Simulation summary

crystal, space group, system, functional, calculated energy band gap [eV], expt.
B4 Mo1 V1, Immm, -, DFT (PBEsol), 0.0, -
Ba2 H8 Pd1 Pt1, C2/m, -, DFT (PBEsol), 1.7, -
Al1 Cu2 S4 Tl1, I-42m, -, hybrid DFT (HSE06), 1.0, -
Ti3WCN, Imm2, -, rev-vdW-DF2, 0.0, -
Ba1 Ca2 O4 Sr1, Cmmm, -, DD-r²SCANH, 5.4, -
Ge1 La1 N1 O2, Imma, -, DFT (PBEsol), 1.2, -
TiCr2Mn, F-43m, -, BEEF-vdW, 0.0, -
Si1 Sn3 Sr1, Fmm2, same cell size and shape as SrAlSn3, hybrid DFT (HSE06), 0.0, -
Ga1 In3 S1 Se3, R3m, at 3 GPa, HSE06+D3(BJ), 1.4, -
Sn2Se3, C2/m, -, r²SCAN+D3(BJ), 0.0, -
As1 Sc1 Se3, P2_1/m, -, DFT (r2SCAN), 0.9, -
MgZn3S3Se, R3m, -, DFT (r2SCAN), 2.6, -
Cs1 O4 Rb2 Re1, I-4, -, hybrid DFT (HSE06), 3.3, -
vacancy-ordered double perovskite cesium hexachloroplumbate(IV), -, -, DFT (r2SCAN), 1.7, -
ordered GaP0.75As0.25, R-3m, -, hybrid DFT (HSE06), 0.0, "GaP0.75As0.25 (alloy, F-43m): band gap = 2.12 eV (300 K, indirect, single-crystal epitaxial film, optical measurement)"
Al2 Be1 Se1 Te3, P1, uniaxial strain ε = -1.5% along [100], hybrid DFT (HSE06), 2.4, -
Hg5 S1 Se1 Te3, R3m, uniaxial strain ε = -2% along [0001], DFT (r2SCAN), 0.0, -
Au1 Ba2 In1 O4, P4/mmm, -, hybrid DFT (HSE06), 2.8, -
lithium oxide, P4_2/mnm, -, PBE0, 5.9, Li2O (Fm-3m): band gap = 8.0 eV
Mo6 Ti1, R-3m, same cell size and shape as VMo6, r²SCAN+D3(BJ), 0.0, -
1T-tantalum diselenide, -, uniaxial strain ε = +0.8% along [11-20], HSE06+D3(BJ), 0.0, "unstrained TaSe2 (P63/mmc): band gap = 0 eV (a metal, no gap)"
CdSiBr6, R-3, -, hybrid DFT (HSE06), 2.2, -
CoCu5, Cmmm, on the lattice of PdCu5, AM05, 0.0, -
ordered CoGa0.5Al0.5, Fm-3m, -, optB88-vdW, 0.0, -